Computed values

| Compound | Symmetry | Method | Volume [Å³/atom] | experimental value |
|---|---|---|---|---|
| ordered NaBr0.5Cl2.5 | R-3m | r2SCAN+rVV10 | 24 | - |
| AlPO4 | C2/c | r2SCAN+rVV10 | 12 | AlPO4 (P3221): volume = 12.88 Å³/atom (298 K, diffraction) |
| calcium ruthenium germanide (CaRuGe) | P4/nmm | DFT (PBEsol) | 20 | - |
| InBO2 | P21 | DFT (PBE) | 19 | - |
| Ca2IBrF2 | P4mm | vdW-DF3-opt2 | 22 | - |
| platinum germanide (Pt4Ge) | Cmmm | DFT (PBEsol) | 16 | - |
| rubidium lithium vanadium oxide (Rb2LiVO4) | Cmc21 | r2SCAN meta-GGA | 17 | volume = 17.05 Å³/atom (diffraction) |
| cesium sodium tin oxide (CsNaSn2O3) | R32 | r2SCAN+rVV10 | 22 | - |
| RbLi3Cl4 | C2/m | r2SCAN+rVV10 | 23 | - |
| Nb2MoSi2 | C2/m | r2SCAN meta-GGA | 16 | - |
| RbTeO2F | Cm | r2SCAN meta-GGA | 20 | - |
| platinum oxide (PtO2) | Pnma | r2SCAN meta-GGA | 11 | - |